First-principles data

| Crystal | Space group | Case | Functional | Remark | Atomic volume [Å³/atom] | measured |
|---|---|---|---|---|---|---|
| inverse perovskite Sr₃GeO | #62 | uniaxially strained by +2.4% along [010] | DFT (PBEsol) | - | 26 | unstrained Sr3GeO (Pnma): volume = 25.73 Å³/atom (diffraction) |
| C8H12O4 | P-1 | - | PET-OMat-S+D3(BJ) (machine-learned potential) | - | 8 | volume = 8.83 Å³/atom (296 K, diffraction) |
| Ag6Cu | R-3 | - | r2SCAN meta-GGA | - | 17 | - |
| germanium carbide | #160 | - | DFT (PBEsol) | - | 12 | - |
| ScCr₂Ge₂ | #139 | ε_biax = -1% in the (001) plane | DFT (PBEsol) | - | 15 | - |
| Zr₂GaSe₄ | #10 | - | DFT (PBEsol) | - | 25 | - |
| VMoSi | #62 | - | DFT (PBEsol) | - | 14 | - |
| HfSn₂SSe₅ | #156 | uniaxially strained by -1.5% along [11̄00] | PET-OMat-S+D3(BJ) (machine-learned potential) | - | 25 | - |
| CH₅NS₂ | #7 | P = 4 GPa | r²SCAN+D3(BJ) | - | 11 | - |
| Hg₅SnSe₅Te | #25 | - | r2SCAN meta-GGA | - | 32 | - |
| zinc-blende cadmium selenide | - | ε_biax = +2.4% in the (110) plane | HSE06 hybrid DFT | - | 30 | unstrained CdSe (P63mc): volume = 28.05 Å³/atom (diffraction) |
| Hf₃Pd₂In₃ | #189 | - | DFT (PBEsol) | - | 20 | - |
| YRhH6 | R-3m | - | PET-OMat-S (machine-learned potential) | - | 8 | - |
| YScN₂ | #166 | - | DFT (PBEsol) | - | 13 | - |
| Mn2AlPt | P4/mmm | - | HSE06 hybrid DFT | not the ground state | 15 | - |
| V₅Se₄ | #87 | ε_biax = +1.5% in the (001) plane | r2SCAN meta-GGA | - | 16 | - |
| Co2Cu5 | R-3m | - | EAM (force field) | - | 12 | - |
| Mn2Ni3 | I4/mmm | - | r2SCAN meta-GGA | not the ground state | 12 | - |
| In₂Ga₃Al₃As₈ | #156 | - | GFN1-xTB (tight binding) | - | 23 | - |
| Pb₅Sn₂Se₇ | #71 | Immm configuration, 43% heteroatomic pairs | GFN1-xTB (tight binding) | - | 25 | - |
| AuZn2Pd | P4/mmm | - | TM | - | 15 | - |
| CeY₃Rh₄P₄ | #5 | ε_biax = +1% in the (001) plane | DFT (PBEsol) | - | 18 | - |
| Al2NiAg3 | C2/m | - | HSE06 hybrid DFT | doubtful: it relaxed to a cell whose proportions differ from the given one's by over 8% | 16 | - |
| krypton | #194 | - | HSE06+D3 | - | 55 | - |